Simulation summary

[LDA] PtPdSe2S2 (P-1, no. 2), -1% uniaxial strain along [001] (remark: doubtful: the gap is so narrow that the bands may be crossed or inverted): theoretical smallest direct gap = 0.640 eV
[GW (G0W0 from PBE)] ZrO2 (P42/nmc, no. 137): theoretical smallest direct gap = 5.663 eV [measured: ZrO2 (tetragonal, P42/nmc): smallest direct gap = 5.87 eV (film, nanostructure, 5 nm layers in Al2O3 nanolaminate, Al2O3 absorption subtracted, optical transmission and reflection)]
[HSE06] rocksalt PbTe (Fm-3m, no. 225): theoretical smallest direct gap = 1.010 eV [measured: smallest direct gap = 0.32 eV (rocksalt, 300 K)]
[PBE0@PBE] wurtzite LiF: theoretical smallest direct gap = 10.64 eV [measured: LiF (NaCl structure, Fm-3m): band gap = 13.6 eV]
[HSE06] TeCl2 (P42/mnm, no. 136): theoretical smallest direct gap = 1.692 eV
[r²SCAN] ordered Si0.5Sn0.5 (P63mc, no. 186): theoretical smallest direct gap = 0.444 eV
[GW (G0W0 from PBE)] tetragonal perovskite BaTiO3, -1% uniaxial strain along [100]: theoretical smallest direct gap = 3.762 eV [measured: unstrained BaTiO3 (P4mm): smallest direct gap = 3.05 eV (298 K, optical absorption)]
[HSE06] ordered InTe0.5Se0.5 (P-6m2, no. 187), +1.5% biaxial strain in the (0001) plane: theoretical smallest direct gap = 0.431 eV
[PBE0] Sc2GaAlO6 (P-6m2, no. 187): theoretical smallest direct gap = 5.941 eV
[PBEsol+D3] BiSbSTe2 (Pm, no. 6), +2.25% biaxial strain in the (001) plane, other dimensions held: theoretical smallest direct gap = 0.331 eV
[PBE] ordered CdSe0.5Te0.5 (R3m, no. 160): theoretical smallest direct gap = 0.169 eV
[PBE0@PBE] K3NbO8 (I-42m, no. 121), +2.4% biaxial strain in the (100) plane: theoretical smallest direct gap = 6.016 eV
[HSE06] Al3PAs2 (I-4m2, no. 119): theoretical smallest direct gap = 2.536 eV
[HSE06@PBE] PbHg4S5 (Imm2, no. 44), +2% biaxial strain in the (100) plane: theoretical smallest direct gap = 1.448 eV
[r²SCAN] LaLuO3 (P3m1, no. 156), +1.6% uniaxial strain along [0001], other dimensions held: theoretical smallest direct gap = 4.864 eV [measured: LaLuO3 (Pnma): optical gap = 5.6 eV (at an unstated temperature, on a single crystal)]
[B3LYP] Ca3CTe (Pm-3m, no. 221): theoretical smallest direct gap = 0.464 eV